DFT results

Calculations on Ba4MgSn11O16 (space group Pm) with r2SCANh yield a formation energy of -1.89 eV per atom.
In experiments on BaMn2O3 (Immm), the volume is 14.23 Å³/atom (diffraction). Calculations on BaMn2O3 (space group Immm) with DFT-PBEsol yield a volume of 13.3 Å³ per atom.
Calculations on Zn5TeS4 (space group R3m) (start: HSE06) with G₀W₀@HSE06 with spin-orbit coupling yield a calculated band gap of 1.45 eV.
Calculations on K2ZnGe2O6 (space group C222_1) with DFT (r2SCAN) yield a magnetic moment of 0.00 μB per atom.
With r2SCAN+rVV10, we obtain for Pb5Bi3 (space group I4/mcm) a volume of 31.4 Å³ per atom.
Calculations on a neutral iron vacancy (V_Fe) in FeSi (iron monosilicide) (space group Pm-3m) (Fe-rich) with DFT (r2SCAN) yield a formation energy of 0.53 eV.
With DFT (r2SCAN), we obtain for the sodium interstitial (Na_i) in monoclinic tridymite (silicon(IV) oxide) (space group Cc) a volume that one added Na atom takes up of 1.3 Å³ and a change of the cell's net moment with one Na atom added of 0.00 μB.
Calculations on YZnPO (space group P4/nmm) with r2SCAN+rVV10 yield a shear modulus of 44 GPa and a Young's modulus of 114 GPa.
Calculations on the (001) surface of Sc2CoZn (space group P4/mmm) with DFT (r2SCAN) yield an adsorption energy of whole H2 in r2SCAN of -0.12 eV.
Experiment gives ScNbO4 (P2/c) a band gap of 4.8 eV (monoclinic wolframite-type, powder, UV-vis diffuse reflectance). With G₀W₀@r2SCAN, we obtain for wolframite-type ScNbO4 (space group P2/c) (start: r²SCAN) a least direct gap by G0W0 from r2SCAN of 5.51 eV and an excess of the least direct gap over the band gap by G0W0 from r2SCAN of 0.03 eV.
Calculations on Li2ZnSnSe4 (space group Pc) with r2SCAN+rVV10 yield a magnetic moment of 0.00 μB per atom.
With hybrid DFT (HSE06), we obtain for Cu2MgGeTe4 (space group I-42m) a calculated least direct gap of 0.91 eV and a calculated band gap with spin-orbit coupling of 0.65 eV.
Calculations on SiSe (silicon monoselenide) (space group Pnma) with r2SCAN+D4 yield a barrier to sliding of 8.71 meV/Å² and a barrier to sliding, at the harder gap if there are two of 8.71 meV/Å².
Calculations on AuHg (space group P6_3/mmc) with DFT (r2SCAN) yield a shear modulus of 11 GPa and a Young's modulus of 33 GPa.
Calculations on interstitial H in Al5Ge (space group Cmmm) with DFT (r2SCAN) (remark: sensitive to the k-mesh) yield a binding energy of one added H atom of -0.78 eV.
With hybrid DFT (HSE06), we obtain for Li2CaSiO4 (space group I-42m) a calculated band gap of 7.29 eV.
Calculations on LuMg2Ir (space group Cmcm) with DFT (r2SCAN) yield a volume of 20.6 Å³ per atom.
Calculations on Ca2AlTiSi2O9F (space group P1) with DFT (r2SCAN) yield a bulk modulus of 133 GPa.
With r2SCAN+rVV10, we obtain for Pd2Se3 (space group Pmmn) a density of 6.30 g/cm³, an energy above competing phases of 35 meV/atom and a cohesive energy of 3.69 eV/atom.
Calculations on the (11-2) surface of Cu2CdGeTeS3 (space group Cm) with r2SCAN+rVV10 yield a surface energy of 0.60 J/m².
Calculations on the (100) surface of Na2CuSb (space group Cmcm) with r2SCAN+rVV10 yield a surface energy of 0.42 J/m².
Calculations on SnSiS4 (space group I-4) with hybrid DFT (HSE06) yield a calculated least direct gap of 3.44 eV and a calculated band gap with spin-orbit coupling of 3.38 eV.
Calculations on pyrochlore Pt2In2O7 with hybrid DFT (HSE06) yield a formation energy of -1.11 eV per atom.
With r2SCAN+rVV10, we obtain for the (001) surface of MgCd4S5 (space group I-4m2) a surface energy of 0.75 J/m².
Calculations on La4Te2Br3 (space group P-3m1) with optB86b-vdW yield a volume of 32.6 Å³ per atom.
In the lab, MoS2 (R3m) shows a volume of 17.61 Å³/atom (diffraction). Calculations on 3R-moly disulfide (space group R3m) with r2SCAN+D4 yield a volume of 18.1 Å³ per atom.
With r2SCAN+rVV10, we obtain for InSb3Se6 (space group P2_1/m) a calculated least direct gap of 0.36 eV.
Calculations on the (111) surface of Ti6Rh7Al16 (space group Fm-3m) with RPBE yield an adsorption energy of H by RPBE of -1.268 eV.
Calculations on TlSnPS4 (space group Pna2_1) with HSEsol yield a volume of 24.6 Å³ per atom.
With DFT (r2SCAN), we obtain for the (100) surface of Fe3NiSi (space group P213) a surface energy of 2.36 J/m².
Calculations on a neutral nitrogen vacancy (V_N) in Hf3PtN (space group Cmcm) with DFT (r2SCAN) yield a change of the net moment by a vacancy of 0.00 μB.
Calculations on CaCd11Zn4Se16 (space group I-42m) with hybrid DFT (HSE06) yield a calculated band gap of 1.83 eV.